Computed values

When NaCuO in I4/mmm is calculated with HSE06, the cell volume per atom is 15.3 Å³/atom. In experiments on it, the volume is 15.27 Å³/atom (diffraction).
We ran r2SCAN+U on NaNiRuO₄ in Imma and found that its ΔE_f is -1.36 eV/atom.
We ran r2SCAN+rVV10 on PbCdSe₂ in Pnma and found that its mass density is 6.85 g cm⁻³, its energy relative to competing phases is 55 meV atom⁻¹ and its crystal binding energy relative to isolated atoms is 3.10 eV/atom.
When Li₂Eu₂H₅F in P4/mmm is calculated with r2SCAN, the cell volume per atom is 10.5 Å³/atom.
We ran HSE06 on Ba₂PdTeO₆ in Fm3̄m and found that its ΔE_f is -1.75 eV/atom.
We ran r2SCAN on ZrNiAs in Pnma and found that its ΔE_f is -0.96 eV/atom.
We ran r2SCAN on the (111) surface of YScPd2 in Fm-3m and found that its work function is 3.20 eV.
When Hf₂Ta₃C₃F in P3̄m1 is calculated with r2SCAN+rVV10, the net spin moment is 0.00 μ_B/atom.